First-principles data

compound; symmetry; system; theory; remark; result; experimental value
tetragonal Ca2Na4CS2; P4/mmm; -; PBE; -; "density 1.968 g/cm³; mean distance to the nearest neighbour 2.624 Å; lattice constant a 5.187 Å; lattice constant c 7.786 Å; mean distance from the Ca site to its 2 nearest neighbours 2.593 Å"; -
monoclinic TaHf2C3; C2/m; C2/m configuration, 44% heteroatomic pairs; r2SCAN; -; "density 13.30 g/cm³; mean distance to the nearest neighbour 2.265 Å; lattice constant a 16.79 Å; lattice constant b 3.231 Å; lattice constant c 5.600 Å; β of the conventional cell 109.4 °"; -
Pd; Fm-3m; -; r2SCAN; -; "density 11.79 g/cm³; mean distance to the nearest neighbour 2.767 Å; lattice constant a 3.914 Å; mean distance from the Pd site to its 12 nearest neighbours 2.767 Å"; density = 12.03 g/cm³ (293 K), a = 3.89 Å (native mineral)
tetragonal PbSnSr2O6; P4mm; -; PBEsol; -; "density 6.864 g/cm³; mean distance to the nearest neighbour 2.180 Å; lattice constant a 4.134 Å; lattice constant c 8.452 Å; shortest distance from Pb to another atom 2.090 Å"; -
YSc4GaN6; Cm; -; r2SCAN; -; "density 4.953 g/cm³; mean distance to the nearest neighbour 2.188 Å; lattice constant a 10.22 Å; lattice constant b 4.559 Å; lattice constant c 6.441 Å; β of the conventional cell 109.2 °"; -
SnPbO3; Pm-3m; -; PBEsol; -; "density 8.255 g/cm³; mean distance to the nearest neighbour 2.285 Å; lattice constant a 4.221 Å; mean distance from the Sn site to its 12 nearest neighbours 2.985 Å"; SnPbO3 (phase not stated): density = 8.1 g/cm³
orthorhombic ZnMnCdSe3; Imm2; -; PBEsol; not the ground state; "density 5.211 g/cm³; mean distance to the nearest neighbour 2.503 Å; lattice constant a 4.121 Å; lattice constant b 4.129 Å; lattice constant c 17.59 Å; mean distance from the Se site to its 4 nearest neighbours 2.532 Å"; -
tetragonal chromium nitride (CrN); I4/mmm; -; PBE+D3(BJ); -; "density 5.902 g/cm³; mean distance to the nearest neighbour 1.918 Å; lattice constant a 2.634 Å; lattice constant c 10.70 Å; mean distance from the Cr site to its 4 nearest neighbours 1.918 Å"; CrN (fcc, Fm-3m): density = 6.14 g/cm³
rhombohedral HfSiC2; R3m; -; PBE; -; "density 7.168 g/cm³; mean distance to the nearest neighbour 1.979 Å; lattice constant a 3.316 Å; mean distance from the Hf site to its 4 nearest neighbours 2.143 Å"; -
monoclinic Mo2ZrHfO8; P2/m; -; PBE; -; "density 7.686 g/cm³; mean distance to the nearest neighbour 2.160 Å; lattice constant a 6.147 Å; lattice constant b 3.549 Å; lattice constant c 6.188 Å; β of the conventional cell 109.3 °"; -
tetragonal potassium hexachlorostannate; -; -; PBE; -; "density 2.506 g/cm³; mean distance to the nearest neighbour 2.662 Å; lattice constant a 7.182 Å; lattice constant c 10.52 Å; mean distance from the Cl site to its first shell of neighbours 2.473 Å"; "a = 7.058, c = 9.978 Å (diffraction); K2SnCl6 (cubic, Fm-3m): density = 2.71 g/cm³"
trigonal ordered PbSe0.5Te0.5; P3m1; -; PBE; -; "density 6.276 g/cm³; mean distance to the nearest neighbour 3.027 Å; lattice constant a 5.375 Å; lattice constant c 6.568 Å; mean distance from the Pb site to its 4 nearest neighbours 3.098 Å"; -
tetragonal lanthanum nickel borocarbide (LaNi2B2C); I4/mmm; -; PBEsol; -; "density 7.051 g/cm³; mean distance to the nearest neighbour 1.886 Å; lattice constant a 3.748 Å; lattice constant c 9.722 Å; mean distance from the La site to its 4 nearest neighbours 2.650 Å"; a = 3.801 Å (298 K)
NaCl-type rubidium bromide; -; uniaxial strain ∥ [001]: -2%; PBEsol; -; "density 3.451 g/cm³; mean distance to the nearest neighbour 3.363 Å; shortest distance from Rb to its first shell of neighbours 3.363 Å; longest distance from Rb to its first shell of neighbours 3.440 Å; mean transverse strain 0.232 %"; unstrained RbBr (cubic, Fm-3m): density = 3.35 g/cm³ (298 K)
rhombohedral LuTlS2; R-3m; -; PBEsol; -; "density 7.679 g/cm³; mean distance to the nearest neighbour 2.791 Å; lattice constant a 3.871 Å; lattice constant c 22.17 Å; mean distance from the Lu site to its 6 nearest neighbours 2.667 Å"; a = 3.98, c = 22.59 Å (alpha-NaFeO2 type)
orthorhombic CoRu3; Cmmm; -; LDA; -; "density 11.70 g/cm³; mean distance to the nearest neighbour 2.509 Å; lattice constant a 2.681 Å; lattice constant b 4.406 Å; lattice constant c 8.704 Å; mean distance from the Ru site to its 8 nearest neighbours 2.579 Å"; -